First-principles data

LDA run on hexagonal cadmium(II) sulfide finished: volume = 23.8 Å³ per atom; vs lab value: volume = 25.12 Å³/atom (diffraction)
PBE+D4 run on tetragonal Mg1 O3 Zn2 [I-4m2] finished: formation energy = -1.85 eV atom⁻¹
HSE06+D3(BJ) run on aluminium nitride, at 4.5 GPa finished: calculated lowest direct bandgap = 5.739 eV; vs lab value: AlN (2H, P63mc) at ambient pressure: band gap = 6.2 eV (direct)
PBE run on trigonal C2 Hf1 Si1 [P3m1], +1% uniaxial strain along [1-100] finished: directionally averaged hole effective mass (harmonic mean) = 1.297 m₀, strain energy per atom = 0.852 meV per atom, axial stress under uniaxial loading (tensile positive) = 2.112 GPa
PET-MAD-S 1.6 (machine-learned potential) run on AlB2-type scandium diboride, at 6 GPa finished: lowest ω_opt(Γ) (< 0 if imaginary) = 444.7 cm-1
PBEsol run on trigonal ordered ZnS0.5Se0.5 [P3m1], -1.5% biaxial strain in the (0001) plane finished: aggregate shear-wave velocity VS = 2.492 km/s, Debye temperature from elastic wave velocities = 304.9 K
PET-OMAD-S (machine-learned potential) run on monoclinic ordered TaAs0.25P0.75 [C2] finished: aggregate shear-wave velocity VS = 2.990 km/s, Debye temperature from elastic wave velocities = 394.4 K
bond-order (force field) run on zinc-blende cadmium(II) selenide finished: E − EWZ = -0.32 meV per atom
PET-OMat-S (machine-learned potential) run on Ta2Mo3 [R-3m] finished: formation energy = -0.16 eV atom⁻¹
PW91 run on rhombohedral Al1 In1 O3 [R3m] finished: volume = 11.4 Å³ per atom
PET-OMAD-S (machine-learned potential) run on rock-salt NbC [Fm-3m] finished: longitudinal sound speed in the polycrystalline material = 7.492 km/s, aggregate shear-wave velocity VS = 4.118 km/s, Debye temperature from elastic wave velocities = 613.9 K; vs lab value: Debye temperature = 761 K (calorimetric, per gram-atom basis, average or preferred value, low-temperature heat capacity)
PBEsol run on vacancy-ordered double perovskite Cs2PtCl6 [Fm-3m] (remark: without LO-TO splitting) finished: highest Γ-point phonon frequency = 334 cm-1; vs lab value: highest zone-centre phonon = 335 cm⁻¹ (powder, Raman)